rhombohedral NaPSe2 (R-3m) by DFT-LDA (remark: doubtful) -> hole effective mass m_h* harmonically averaged over directions 0.621 m₀
MgCo2In (Fm-3m) by DFT-LDA -> density of states within about 0.2 eV of the Fermi energy 0.911 states/eV per atom, average band velocity magnitude at E_F 2.709 10⁵ m/s, Hill shear modulus 81.29 GPa, polycrystalline Young's modulus (Hill) 206.4 GPa, second-order elastic constant C11 216.8 GPa, second-order elastic constant C12 115.6 GPa
MgLaCd2 (Fm-3m) by r2SCAN meta-GGA -> resistivity ρ at 300 K 16.8 μΩ cm
cubic CaCdCu4 (F-43m), same cell size and shape as CaCu4In by DFT-LDA -> density of states within about 0.2 eV of the Fermi energy 0.578 states/eV per atom
rhombohedral GeHfO3 (R3m) by DFT (PBEsol) -> heat of formation -2.51 eV atom⁻¹
tetragonal AlBN2 (P-4m2), under 2 GPa by PBEsol on HSE06 bands+SOC -> μ_n (directional avg., T = 300 K) 464.9 cm²/Vs, basal-plane component of the electron mobility tensor at 300 K 466.1 cm²/Vs, electron mobility parallel to c at 300 K 462.6 cm²/Vs
orthorhombic Ge7Pb (Pmm2) by r2SCAN meta-GGA -> mass density 5.971 g/cm3, mean nearest-neighbour distance 2.493 angstrom, unit-cell parameter a 4.109 angstrom, unit-cell edge length b 8.264 angstrom, c-axis lattice parameter 5.861 angstrom, Pb-site bond length averaged over the 4 nearest neighbours 2.679 angstrom
Ru2PtAl3 (Cmmm), at 4.5 GPa by HSE03 -> calculated E_g 0.00 eV
tetragonal MoNV (P4/nmm) by SG4 -> V/N 10.8 A^3/atom
tetragonal FeRuSc2 (P4/mmm) by DFT (PBEsol) -> bulk modulus K 106 GPa
rhombohedral ordered Mg0.2Cd0.8Te (R3m) by HSEsol+SOC -> calculated direct gap E_g,dir 1.304 eV
triclinic P3PbSbSiZn2 (P1) by HSE06 hybrid DFT -> calculated direct gap E_g,dir 0.904 eV
monoclinic BrCuGa2S3 (Cm) by DFT (PBEsol) -> Hill shear modulus 24.90 GPa, polycrystalline Young's modulus (Hill) 63.25 GPa, Poisson's ratio (Voigt–Reuss–Hill average) 0.270, longitudinal wave speed c_L in a polycrystal 4.309 km s⁻¹, polycrystalline transverse sound velocity 2.418 km s⁻¹, Debye temperature from elastic constants 289.8 K
monoclinic CrNi10V (C2/m) by PET-OMat-S (machine-learned potential) -> bulk modulus K 199 GPa
Al2B4N5Sb (R3) by DFT (PBEsol) -> electron effective mass 1.36 m₀
O-form O5P2 by DFT (PBEsol) -> calculated direct gap E_g,dir 5.463 eV
RuPdNi2Ge2 (P4mm) by DFT (PBEsol) -> V/N 13.0 A^3/atom
cubic AgPdScZn (F-43m) by DFT-LDA -> density of states within about 0.2 eV of the Fermi energy 0.544 states/eV per atom, average band velocity magnitude at E_F 6.053 10⁵ m/s
L10 AuCu (P4/mmm), [100] axis strained uniaxially by -1% by r2SCAN meta-GGA -> c-axis lattice parameter 3.696 angstrom, mass density 14.92 g/cm3, mean nearest-neighbour distance 2.709 angstrom, shortest Au–X distance (X in the first shell) 2.709 angstrom, longest Au bond length in the first coordination shell 2.823 angstrom, mean transverse strain ε_trans 0.394 %; vs experiment: unstrained AuCu (tetra-auricupride, P4/mmm): density 15.03 g/cm³; unstrained AuCu (P4/mmm): a = 2.8, c = 3.67 Å (X-ray diffraction)
tetragonal Be4Se5Zn (I-4m2) by r2SCAN meta-GGA -> V/N 18.2 A^3/atom
orthorhombic ordered Ga0.5Al0.5P (Pmm2) by DFT (PBEsol) -> V/N 20.3 A^3/atom
MgLaAg2 (Fm-3m) by DFT (PBEsol) -> density of states within about 0.2 eV of the Fermi energy 0.883 states/eV per atom, average band velocity magnitude at E_F 4.179 10⁵ m/s, direction-averaged Drude plasma frequency 4.894 eV, orientationally averaged ρλ figure of merit 9.188 10⁻¹⁶ Ω m²
stannite-type Ag2S4SnZn, under biaxial strain of -0.5% in the (110) plane by HSE06 hybrid DFT -> calculated E_g 1.39 eV
tetragonal AgCu2W (P4/mmm) by HSE06 hybrid DFT -> lowest optical-branch frequency at the BZ center (negative for an imaginary mode) 78.83 cm⁻¹